Computed values

RuRh3 in No. 221 / DFT-PBE / volume: 14.1 Å³/atom
Si4CGe3 in Cm, (010) surface, 7.3 Å film / r2SCAN+D3(BJ)-ATM (remark: doubtful: it includes the strain energy of another functional's geometry) / surface energy: 1.17 J/m2
(010) ferroelectric NaNO2 surface, 5.4 Å slab / DFT-PBEsol / electron affinity: 3.81 eV
MoSeTe in P63mc, sheet, 1 layer / DFT (LDA) (remark: doubtful) / electron affinity: 3.62 eV
(001) SnF2 surface in No. 92, 8.5 Å slab / DFT (LDA) / ionization energy: 5.95 eV
BaTiO3 in No. 35, neutral vacancy on the Ti sublattice, (110)-oriented, in-plane biaxial strain of +2.4%, supercell size 30 atoms / DFT-HSE06 / calculated widest gap near the Fermi level: 2.174 eV / calculated gap between filled and empty levels: 0.795 eV / net spin moment of the cell: 4 μB / largest spin moment on one atom: 0.586 μB; vs lab value: undoped BaTiO3 (P4mm): band gap 3.2 eV
(11-20) CuGaS2 surface in No. 156, 3.7 Å slab / DFT (LDA) (remark: doubtful: it includes the strain energy of another functional's geometry) / surface energy: 0.48 J/m2
AlTaO4 in P2/c, (001) surface, 7.3 Å film / HSE06@PBE / electron affinity: 2.99 eV
GaAl4As3Sb2 in Cm, Sn substituting for Al (site 4 of 4), 1 in 12 / LAK / calculated widest gap near the Fermi level: 0.375 eV / calculated gap between filled and empty levels: 0.000 eV
Hf4Tl2Sn in No. 65 / PET-OMat-S (machine-learned potential) / shear modulus (Hill average): 57.57 GPa / Young's modulus (Hill average): 145.4 GPa / highest zone-centre vibration of the computed cell: 224.8 cm⁻¹ / energy of mixing from Hf4Tl3 and Hf4Sn3 in the P6/mmm structure: -9.883 meV/atom
(10-10) β-Pt2Si surface, 5.6 Å slab / DFT-r2SCAN / mean distance to the nearest neighbour: 2.370 Å / distance between the film's outermost nuclei: 4.033 Å / shortest distance between two atoms: 2.347 Å
(001) B1 SiC surface, 4.1 Å slab / PW91 / density of states within about 0.2 eV of the Fermi level: 0.527 states/eV per atom